DFT results

formula  symmetry  case  method  remark  result  experiment
ordered Sn0.5Ge0.5  R-3m, #166  +3% biaxial strain parallel to (0001), zero out-of-plane strain  DFT-LDA  doubtful: the k-mesh, or the interpolation on it, may be too coarse  density of states within about 0.2 eV of the Fermi level 0.070 states/eV per atom  -
Li2AuSb  F-43m, #216  -  PET-OMat-S (machine-learned potential)  -  volume 18.0 Å³/atom  volume 16.71 Å³/atom (diffraction)
La2MoN2O2  P-6m2, #187  under 10 GPa pressure  HSE06+D3(BJ)  -  computed band gap 0.00 eV  -
ScYAl2O6  P-3m1  -3% biaxial strain in the (0001) plane  PET-OMat-S (machine-learned potential)  -  energy relative to the unstrained cell 17.67 meV/atom; mean in-plane stress, positive in tension -8.788 GPa  -
InB5N6  R32, #155  -  HSE06@PBE  -  computed band gap 4.54 eV  -
zincblende ZnS  F-43m, #216  under biaxial strain of -0.5% in the (001) plane  GGA-PBEsol  without LO-TO splitting  top optical phonon 285 cm-1  unstrained ZnS (F-43m): highest zone-centre phonon 277 cm⁻¹ (Raman scattering at room temperature)
As4Se3S3  -  sheet  GGA-PBE  -  computed band gap 1.63 eV  -
ordered SnS0.6Te0.4  I4/mmm, #139  -  SevenNet-0 (machine-learned potential)  -  volume 28.1 Å³/atom  -